According to SevenNet-0 (machine-learned potential), Sc4O2SbTe in P-6m2 has an enthalpy of formation of -1.82 eV/atom. At the HISS level, L12 Pt3Cd (in the unit cell of Pt3Ag) shows a density of states within about 0.2 eV of the Fermi energy of 0.721 states/eV per atom. At the DFT (LDA) level, rhombohedral Mg2Pb2SnS5 in R3m (under 2 GPa) (remark: doubtful: the gap is so narrow that the bands may be crossed or inverted) shows a theoretical minimum direct band gap of 0.625 eV. According to GAM, rhombohedral CuGaC4P3N in R3m (remark: doubtful: it includes the strain energy of another functional's geometry) has an enthalpy of formation of 0.86 eV/atom. At the DFT-HSE06 level, rhombohedral InGa5BAs7 in R3m (+3% uniaxial strain parallel to [0001]) shows a strain-induced change in total energy of 9.204 meV atom⁻¹ and a σ (uniaxial, tension positive) of 4.399 GPa. At the r2SCAN+rVV10 level, CaO4Br2 in Ccce shows a theoretical energy gap of 2.45 eV. According to DFT-PBEsol, trigonal Cs6OPo2 in P-3m1 has a lowest Γ-point phonon frequency excluding acoustic modes (imaginary reported as negative) of 23.31 cm⁻¹, a one-third of the trace of the high-frequency dielectric tensor of 4.973 and a n∞ (orientational average) of 2.230. According to DFT-HSE06, Hf2PbAs3 in P-4m2 has a theoretical energy gap of 0.00 eV. At the PET-OMat-S (machine-learned potential) level, tetragonal KCoO2 in P4/nmm (biaxially strained by -1% in the (001) plane) (remark: not the ground state) shows a volume of 14.7 Å^3/atom. Measurements on unstrained KCoO2 (P4/nmm) find a volume of 14.36 Å³/atom (diffraction). At the TASK level, orthorhombic GeSi2 in Imma (under 4 GPa) shows a theoretical minimum direct band gap of 1.452 eV. At the DFT-PBEsol level, CdHgZn4S6 in P3m1 shows a volume of 21.0 Å^3/atom. According to DFT (LDA), ScZn3GaO6 in R3m has a theoretical minimum direct band gap of 1.633 eV. At the DFT-r2SCAN level, hexagonal ZrTe in P-6m2 (+0.75% uniaxial strain parallel to [11-20]) shows a volume of 24.3 Å^3/atom. Experimentally, unstrained ZrTe (P-6m2) has a volume of 23.68 Å³/atom (diffraction). At the DFT-HSE06 level, CoCu in Pm-3m shows a volume of 12.6 Å^3/atom. According to DFT-PBEsol, chalcopyrite MgSnP2 (remark: doubtful) has a one-third of the trace of the high-frequency dielectric tensor of 9.451 and a n∞ (orientational average) of 3.074. According to B1WC, Rb2TlRhF6 in Fm-3m has a theoretical minimum direct band gap of 4.044 eV.